Within DFT-r2SCAN, magnesium mercury sulfide (Mg2Hg3S5) (#119) is found to have a median of the energy distribution of optical transitions of 5.308 eV. Within HSE06+D3, chlorine (Cl) (#64) is found to have a volume of 31.6 Å^3/atom. As measured, it has a volume of 27.53 Å³/atom (22 K, diffraction). IrC4N2H4Br2 (#65) was studied in r2SCAN+rVV10, where its density equals 4.517 g/cm^3, its average nearest-neighbor distance equals 1.422 angstrom, its a-axis lattice constant equals 6.896 angstrom, its lattice constant b equals 12.40 angstrom and its average nearest-neighbor distance at the 2-coordinate Ir site equals 2.031 angstrom. Within DFT-PBEsol, zinc pyrophosphate (Zn2P2O7) (#14) is found to have an εs of 10.7. In the lab, Zn2P2O7 (α, C2/c) shows a static permittivity of 7.5 (ceramic, microwave frequency). Within PBEsol+DMFT, Mn3AlTe6 (Pm) is found to have a maximum PM-phase persistent d-shell moment of 3.558 Bohr magnetons and a largest equal-time local magnetic moment of any d shell of 3.712 Bohr magnetons. Within DFT-HSE06, indium iron gallium fluoride (InFeGaF6) (#5) (spins parallel) is found to have a highest spin moment of any atom of 3.493 Bohr magnetons. yttrium cobalt phosphide (Y2Co5P2) (#123) was studied in DFT-PBEsol, where its enthalpy of formation equals -0.62 eV/atom. Within DFT-PBEsol, Ge2TeS3 (#5) (+0.5% uniaxial strain along [010]) is found to have an onset energy of strong light absorption (abs. coeff. 10/μm) of 2.048 eV, a reflectivity R(λ = 589 nm) of 33.89 %, a refractive index at a wavelength of 589 nm of 3.690, an optical extinction coefficient at a wavelength of 589 nm of 0.576, a refractive index at a wavelength of 193 nm of 1.960 and an optical extinction coefficient at a wavelength of 193 nm of 1.920.